First-principles data

V2Mg2O7 (space group C2/m) was studied in HISS, where its theoretical direct band gap equals 5.051 eV and its hole conductivity effective mass (directional harmonic mean) equals 2.338 m₀.
Within hybrid DFT (HSE06), the (010) surface of Pb4SSe3 (space group C2/m) (8.6 Å film) is found to have a theoretical direct band gap of 1.853 eV.
Within DFT-PBEsol, a (100) slab of HgCd2Te3 (space group Imm2) (9.2 Å film) is found to have a theoretical direct band gap of 1.127 eV.
A (100) slab of ordered Si0.5Ge0.25Sn0.25 (space group Ama2) (6.0 Å film, hydrogen-capped) was studied in sX-LDA, where its theoretical direct band gap equals 1.566 eV.
A (100) slab of Ac2MgO4 (space group I4/mmm) (3.9 Å film) was studied in DFT-PBEsol, where its theoretical direct band gap equals 2.687 eV.
The (10-10) surface of MgHfAs2 (space group R-3m) (5.5 Å film) was studied in TM (remark: doubtful: the gap is so narrow that the bands may be crossed or inverted), where its theoretical direct band gap equals 0.201 eV.
A (100) slab of CsH2I (space group Pmmn) (10.8 Å film) was studied in r2SCAN+rVV10, where its theoretical direct band gap equals 4.607 eV.
Within DFT (r2SCAN), the (001) surface of La2CrO6 (space group C2/c) (12.0 Å film) is found to have a theoretical direct band gap of 2.055 eV. Experimentally, bulk La2CrO6 (C2/c) has a band gap of 2.39 eV (powder, diffuse reflectance absorption edge).
A (11-20) slab of ordered BaSe0.5Te0.5 (space group R-3m) (4.8 Å film) was studied in PBEsol+D3, where its theoretical direct band gap equals 3.093 eV.
Within hybrid DFT (HSE06), a (10-11) slab of PbCdO3 (space group R-3) (9.3 Å film) is found to have a theoretical direct band gap of 1.539 eV.
A (010) film of MgCdZn3Te5 (about 9 Å thick (on the ordered crystal's own axes), with S for the outermost Te) was studied in HISS, where its theoretical direct band gap equals 2.751 eV.
Within hybrid DFT (HSE06), Mg2CdZnSe4 (space group P3m1) is found to have a theoretical direct band gap of 2.270 eV.
Within hybrid DFT (HSE06), CdHg4SSe4 (space group Imm2) is found to have a theoretical direct band gap of 0.197 eV.
Within HISS, a (11-20) slab of GaRaAs (space group P3m1) (8.7 Å film) is found to have a theoretical direct band gap of 1.059 eV.
Within SG4, Y3LaS6 (space group P2_1/m) is found to have a theoretical direct band gap of 0.967 eV.
Within HSE12s, CdSn2O2Br2 (space group C2/m) is found to have a theoretical direct band gap of 2.853 eV.
A (010) slab of InCdAgSe3 (space group Cm) (4.3 Å film) was studied in hybrid DFT (HSE06), where its theoretical direct band gap equals 2.358 eV.
A (010) slab of Cd3S2Se (space group Cc) (3.6 Å film) was studied in DFT (r2SCAN), where its theoretical direct band gap equals 2.313 eV.
Within hybrid DFT (HSE06), ordered In0.2Ga0.8P0.2As0.8 (space group Imm2) is found to have a theoretical direct band gap of 1.290 eV.
ZnLiKTe2 (space group C2/m) was studied in SCAN+rVV10, where its theoretical direct band gap equals 1.846 eV.
Within HSEsol, a nanosheet of ordered MgBr0.5I1.5 (space group Pm) (1 layer) is found to have a theoretical direct band gap of 4.608 eV and a hole conductivity effective mass (directional harmonic mean) of 0.473 m₀.
Within hybrid DFT (HSE06), a (010) slab of InCuSTe (space group Cc) (4.1 Å film) is found to have a theoretical direct band gap of 2.240 eV.
Within hybrid DFT (HSE06), a (100) slab of ordered CdSe0.6Te0.4 (space group I-4m2) (4.4 Å film) is found to have a theoretical direct band gap of 2.515 eV. Measurements on CdSe0.6Te0.4 (hexagonal, P63mc) find a band gap of 1.55 eV (film, optical absorption).
Within HISS, a (010) slab of NiY6Br10 (space group P-1) (8.1 Å film) is found to have a theoretical direct band gap of 1.309 eV.
Within r2SCAN+D3(BJ), a (11-20) slab of ordered InP0.25Sb0.75 (space group R3m) (11.2 Å film) is found to have a theoretical direct band gap of 0.851 eV.
The (010) surface of Cd2HgS2Se (space group Imm2) (6.3 Å film) was studied in rev-vdW-DF2, where its theoretical direct band gap equals 1.125 eV.
Within HSE12s, a (001) slab of L-Mg2NF (7.5 Å film) is found to have a theoretical direct band gap of 3.223 eV.
Within HISS+SOC, a (001) slab of NbLuO4 (space group C2/m) (13.5 Å film) is found to have a theoretical direct band gap of 6.001 eV.
Within WC, Ga4BNP4 (space group Cm) is found to have a theoretical direct band gap of 0.705 eV.
Within HISS, SnGe5 (space group Cmc2_1) is found to have a theoretical direct band gap of 0.568 eV.
Within DFT-PBEsol, a (11-20) slab of ordered Ga0.4Al0.6As0.4Sb0.6 (space group R3m) (6.3 Å film) (remark: doubtful: the gap is so narrow that the bands may be crossed or inverted) is found to have a theoretical direct band gap of 0.112 eV.
A (100) film of Ba2SrS3 (about 11 Å thick ({110} on the underlying cubic axes), with Ca for the outermost Ba) was studied in hybrid DFT (HSE06), where its theoretical direct band gap equals 2.613 eV.